[r2SCAN] Mg3MoO6 in R3: magnetic moment = 0.00 Bohr magnetons per atom
[r²SCAN+U] RbNa2CrO4 in I-42m: site magnetic moment (max.) = 0.79 Bohr magnetons, spontaneous magnetization = 0.00 T, energetic preference for ferromagnetism over the lowest-lying alternative ordering = -2 meV per magnetic atom
[PBE0] CaThF6 in Fm-3m: theoretical bandgap = 9.66 eV
[r²SCAN+rVV10] PbHfO3 in R3m: average volume per atom = 14.2 Å³ per atom [lab value: PbHfO3 (Pbam): volume 14.12 Å³/atom (diffraction)]
[r2SCAN] AgMgAlF6 in P4/nmm: average volume per atom = 12.2 Å³ per atom
[HSE06] GaAlAs2 in P-4m2: theoretical bandgap = 1.97 eV
[r2SCAN] Na3Zr2Sn2N5 in P3m1: formation energy = -0.86 eV per atom
[HSE06] YCuMgS3 in Cmcm: formation energy = -1.53 eV per atom